compound	space group	functional	remark	result	expt.
Ra2Sc2O5	P4/mmm	r²SCAN	-	net magnetic moment 0.00 μB/atom	-
BaCaPt	P4/nmm	r²SCAN+rVV10	-	volume 30.6 Å³/atom	-
ZrSnSb	Pnma	PBEsol	-	volume 23.3 Å³/atom	-
YZrTi2Si2	P4/nmm	r²SCAN	-	density 4.80 g/cm³; cohesive energy 5.52 eV/atom; states at Fermi level 0.56 per eV per atom	-
Na2Ca2Eu	P-3m1	r²SCAN	the magnetic order is undecided	net magnetic moment 1.64 μB/atom	-
vanadyl arsenate	P4/n	r²SCAN+rVV10	-	formation energy -1.90 eV/atom	-
PbAs2O6	P-31m	HSE06	-	calculated band gap 3.84 eV	-
Cu3Au-type PtCu3	-	r²SCAN+rVV10	-	volume 12.3 Å³/atom	-
Ge(iPr)Cl2(N(CCF)C(C)(C)C), 400 °C	-	B3LYP-D3(BJ) saddle energies with OrbMol vibrations in transition-state theory	-	log10 of the selectivity for oxide 2.31	-
Rb2Zn3S4	Ibam	r²SCAN	-	density 3.81 g/cm³; energy above competing phases -25 meV/atom; cohesive energy 3.13 eV/atom	-
lithium orthotantalate	I-43m	r²SCAN	-	volume 9.3 Å³/atom	Li3TaO4 (C2/c): volume = 9.39 Å³/atom (diffraction)
Sr2Ir3Ge	R-3m	r²SCAN	-	formation energy -0.41 eV/atom	-